Q: What does B3LYP give for Cu substituting for K in RbKCl2 (P4/mmm) (1 in 8)?
A: The calculated widest DOS gap near the Fermi level EF is 4.865 eV and the calculated energy of the lowest unoccupied state relative to the highest occupied state is 4.865 eV.

Q: What does PBE give for Ga substituting for Si in SiC (Imm2) (under -3% of biaxial strain in the (110) plane, 1 in 16)?
A: The calculated widest DOS gap near the Fermi level EF is 0.822 eV and the calculated energy of the lowest unoccupied state relative to the highest occupied state is 0.000 eV.
When undoped SiC (α, P63mc) is measured, the band gap is 3.03 eV.

Q: What does BLYP give for a silicon dopant on a phosphorus site (next to 4 Ga) in Al1 Ga3 P4 (P-4m2) (1 in 16)?
A: The calculated widest DOS gap near the Fermi level EF is 1.409 eV and the calculated energy of the lowest unoccupied state relative to the highest occupied state is 0.000 eV.

Q: What does revTPSS give for Ge7 Si5 (R3)?
A: The calculated widest DOS gap near the Fermi level EF is 0.285 eV and the calculated energy of the lowest unoccupied state relative to the highest occupied state is 0.285 eV.

Task: estimate the PBEsol result for neutral antisite antimony on the arsenic sublattice (site 2 of 2) in Al2 As1 Sb1 (C222) (24-atom cell).
Answer: calculated widest DOS gap near the Fermi level EF 0.895 eV and calculated energy of the lowest unoccupied state relative to the highest occupied state 0.895 eV

Q: What does r2SCAN give for a bismuth dopant on a tin site in Ge1 Hf1 O8 Si1 Sn1 (Imm2) (1 in 4)?
A: The calculated widest DOS gap near the Fermi level EF is 1.339 eV and the calculated energy of the lowest unoccupied state relative to the highest occupied state is 0.000 eV.

Task: estimate the r²SCAN+rVV10 result for a zinc dopant on an indium site (site 2 of 4) in Ga4 In4 S1 Se7 (P3m1) (25% Zn).
Answer: calculated widest DOS gap near the Fermi level EF 0.576 eV and calculated energy of the lowest unoccupied state relative to the highest occupied state 0.000 eV

Task: estimate the HSE03 result for a germanium dopant on an indium site in 2H-InSe (P6₃/mmc) (under -4.5% of biaxial strain in the (0001) plane, 1 in 16).
Answer: calculated widest DOS gap near the Fermi level EF 0.759 eV and calculated energy of the lowest unoccupied state relative to the highest occupied state 0.000 eV
Measurements on InSe (P63/mmc) find a band gap of 1.34 eV (as the energy of the lowest free exciton, at 17 K, by optical absorption, on a single crystal).

Q: What does PBE+D3 give for inverse spinel MgGa₂O₄ (Imma)?
A: The calculated widest DOS gap near the Fermi level EF is 2.773 eV and the calculated energy of the lowest unoccupied state relative to the highest occupied state is 2.773 eV.

Task: estimate the TPSS result for α-AlF₃ (R-3c).
Answer: calculated widest DOS gap near the Fermi level EF 8.519 eV and calculated energy of the lowest unoccupied state relative to the highest occupied state 8.519 eV
Experimentally, it has a band gap of 11.0 eV (approximate value).

Task: estimate the GLLB-SC result for Mo1 S2 Se2 W1 (Pm).
Answer: calculated widest DOS gap near the Fermi level EF 1.202 eV and calculated energy of the lowest unoccupied state relative to the highest occupied state 1.202 eV
Experiment gives Mo1 S2 Se2 W1 (alloy, P63/mmc) an optical gap of 1.74 eV (nanostructure, UV-Vis absorbance).

Q: What does HSE06 give for a neutral missing oxygen atom (site 6 of 6) in O9 Pb3 Ti2 Zr1 (Pmm2) (30-atom cell)?
A: The calculated widest DOS gap near the Fermi level EF is 2.285 eV and the calculated energy of the lowest unoccupied state relative to the highest occupied state is 1.228 eV.

Task: estimate the HSEsol result for a neutral missing titanium atom in Ba1 O6 Sr1 Ti2 (Imm2) (30-atom cell).
Answer: calculated widest DOS gap near the Fermi level EF 2.485 eV, calculated energy of the lowest unoccupied state relative to the highest occupied state 0.000 eV, M_tot per cell 4 Bohr magnetons and highest spin magnetic moment among all atomic sites 0.455 Bohr magnetons
In experiments on Ba0.5Sr0.5TiO3 (alloy, Pm-3m), the optical gap is 3.96 eV (film).

Task: estimate the rev-vdW-DF2 result for Al2 As5 Ga2 In1 (Cm).
Answer: calculated widest DOS gap near the Fermi level EF 0.299 eV and calculated energy of the lowest unoccupied state relative to the highest occupied state 0.299 eV

Q: What does PBE0 give for neutral antisite chlorine on the phosphorus sublattice in Cd2 Cl1 P1 (R3m) (28-atom cell)?
A: The calculated widest DOS gap near the Fermi level EF is 2.130 eV and the calculated energy of the lowest unoccupied state relative to the highest occupied state is 2.130 eV.

Q: What does PBE give for Te substituting for Se (site 4 of 5) in Cd6SSe5 (Cm) (1 in 15)?
A: The calculated widest DOS gap near the Fermi level EF is 0.534 eV and the calculated energy of the lowest unoccupied state relative to the highest occupied state is 0.534 eV.

Task: estimate the r2SCAN result for Ge3 N8 Si3 (C2).
Answer: calculated widest DOS gap near the Fermi level EF 3.482 eV and calculated energy of the lowest unoccupied state relative to the highest occupied state 3.482 eV

Task: estimate the PBE result for a hafnium dopant on a titanium site in anatase TiO₂ (1 in 10).
Answer: calculated widest DOS gap near the Fermi level EF 2.208 eV and calculated energy of the lowest unoccupied state relative to the highest occupied state 2.208 eV
When undoped TiO2 (anatase, I41/amd) is measured, the band gap is 3.23 eV.

Task: estimate the r2SCAN result for Ca1 O6 Pb1 Ti2 (Pmm2).
Answer: calculated widest DOS gap near the Fermi level EF 2.833 eV and calculated energy of the lowest unoccupied state relative to the highest occupied state 2.833 eV

Q: What does PBE give for CsAuSe (Cmcm)?
A: The calculated widest DOS gap near the Fermi level EF is 1.687 eV and the calculated energy of the lowest unoccupied state relative to the highest occupied state is 1.687 eV.

Q: What does LDA give for MgS (P63mc)?
A: The calculated widest DOS gap near the Fermi level EF is 3.223 eV and the calculated energy of the lowest unoccupied state relative to the highest occupied state is 3.223 eV.

Q: What does PBEsol give for neutral antisite zinc on the magnesium sublattice in Mg1 O6 Si2 Zn1 (R3) (40-atom cell)?
A: The calculated widest DOS gap near the Fermi level EF is 4.407 eV and the calculated energy of the lowest unoccupied state relative to the highest occupied state is 4.407 eV.

Q: What does r2SCAN give for Cd substituting for In in Sc4InN5 (I4/mmm) (1 in 5)?
A: The calculated widest DOS gap near the Fermi level EF is 0.411 eV and the calculated energy of the lowest unoccupied state relative to the highest occupied state is 0.000 eV.

Q: What does r2SCAN give for a neutral Al-on-As antisite in wurtzite AlAs (P63mc) (36-atom cell)?
A: The calculated widest DOS gap near the Fermi level EF is 0.968 eV and the calculated energy of the lowest unoccupied state relative to the highest occupied state is 0.000 eV.
Measurements on undoped AlAs (cubic, F-43m) find a band gap of 2.16 eV (indirect).

Q: What does PBEsol give for Sb substituting for Sn in half-Heusler HfNiSn (F-43m) (1 in 8)?
A: The calculated widest DOS gap near the Fermi level EF is 0.417 eV and the calculated energy of the lowest unoccupied state relative to the highest occupied state is 0.000 eV.
Experimentally, HfNiSn (F-43m) has a band gap of 0.49 eV (roughly, above 200 K, from the activation of conduction, on a single crystal).

Q: What does HSEsol give for tetragonal InTe (I4/mcm)?
A: The calculated widest DOS gap near the Fermi level EF is 0.344 eV and the calculated energy of the lowest unoccupied state relative to the highest occupied state is 0.344 eV.
As measured, InTe (I4/mcm) has a band gap of 0.22 eV (polycrystal, optical absorption).

Task: estimate the PBE0@PBE result for a nitrogen dopant on an oxygen site in α-quartz SiO₂ (1 in 18).
Answer: calculated widest DOS gap near the Fermi level EF 3.666 eV, calculated energy of the lowest unoccupied state relative to the highest occupied state 3.650 eV, M_tot per cell 1 Bohr magnetons and highest spin magnetic moment among all atomic sites 0.284 Bohr magnetons
In the lab, undoped SiO2 (quartz, P3121) shows a band gap of 9.0 eV (approximate).

Q: What does r2SCAN give for a germanium dopant on an aluminum site (site 5 of 8) in Al4 As1 P3 (Pm) (12.5% Ge)?
A: The calculated widest DOS gap near the Fermi level EF is 1.318 eV and the calculated energy of the lowest unoccupied state relative to the highest occupied state is 0.000 eV.

Task: estimate the PBE result for Mn substituting for Bi (site 1 of 3) in a sheet of Bi3SbTe6 (1 in 6).
Answer: calculated widest DOS gap near the Fermi level EF 0.454 eV and calculated energy of the lowest unoccupied state relative to the highest occupied state 0.000 eV

Task: estimate the HSE06 result for an atomically thin sheet of Bi2 Sb1 Sc1 Se2 Te4.
Answer: calculated widest DOS gap near the Fermi level EF 1.316 eV and calculated energy of the lowest unoccupied state relative to the highest occupied state 1.316 eV

Q: What does PBEsol give for a boron dopant on a silicon site in willemite-II Si₃N₄ (I-43d) (1 in 12)?
A: The calculated widest DOS gap near the Fermi level EF is 3.535 eV and the calculated energy of the lowest unoccupied state relative to the highest occupied state is 0.000 eV.
Experiment gives undoped Si3N4 (amorphous) a band gap of 5.0 eV (approximate value).

Task: estimate the PBE0 result for Ga2 S2 Te1 (I4₁md).
Answer: calculated widest DOS gap near the Fermi level EF 3.758 eV and calculated energy of the lowest unoccupied state relative to the highest occupied state 3.758 eV